Computed values

Sr2Y5As5 (I4/mmm) by r2SCAN → calculated band gap 0.00 eV
orthorhombic C2KN3 (Cmcm) by HSE06+D3 → calculated band gap 4.32 eV
tetragonal BiCe2NO (I-4m2) by HSE06 → calculated band gap 0.00 eV
trigonal Ca2CeF4O2 (P-3m1) by HSE06 → calculated band gap 3.97 eV
cubic I6Rb2Te by DD-RSH-CAM with spin-orbit coupling → calculated band gap 2.03 eV [observed: I6Rb2Te (P4/mnc): optical gap = 1.46 eV (300 K, diffuse reflectance)]
monoclinic H7PSi7 (Pm) by HSE06 → calculated band gap 2.30 eV
orthorhombic ordered Sn0.5Si0.5O2 (Cmmm) by HSE06 → calculated band gap 4.26 eV
orthorhombic Cs2S2Te (Cmc2_1), start: r²SCAN by GW (G0W0@r2SCAN) → calculated band gap 2.76 eV
trigonal LiRhSSe (P-3m1) by r2SCANh → calculated band gap 1.51 eV
orthorhombic AsIn3Se3 (Amm2) by HSE06 → calculated band gap 0.93 eV
AgAuBr2 (C2/m) by vdW-DF-cx → calculated band gap 1.70 eV
α-CsReO4 (I41/amd) by r2SCAN+rVV10 → calculated band gap 4.78 eV
CsNb2O5F (Cc) by r2SCAN → calculated band gap 3.04 eV
rhombohedral CaCu2Li2P2 (R-3m) by HSE06 → calculated band gap 0.10 eV
trigonal AgCd3LuTe5 (P3m1) by HSE06 → calculated band gap 1.53 eV
rhombohedral KO3SbSr (R3m) by HSE06 → calculated band gap 4.60 eV
orthorhombic BrSSb (Pmmn) by HSE06 → calculated band gap 0.96 eV [observed: BrSSb (Pnma): optical gap = 2.2 eV (approximate, light absorption)]
alpha-Bi2O3 (P2_1/c) by HSE06 → calculated band gap 3.37 eV [observed: band gap = 2.8 eV (approximate)]
BaPtSe (P213) by HSE06 → calculated band gap 0.86 eV
BaSn4Te5 (I4/mmm) by HSE06 → calculated band gap 0.73 eV
tetragonal Al4Ca3Y5 (P4/mmm) by r2SCAN → calculated band gap 0.00 eV
orthorhombic InSe4Ta2 (Imm2) by r2SCAN → calculated band gap 0.00 eV
orthorhombic Cd2Pd (Pnma) by LDA → calculated band gap 0.00 eV
tetragonal BaCs2SnTe4 (I-42m) by r2SCAN+rVV10 → calculated band gap 1.48 eV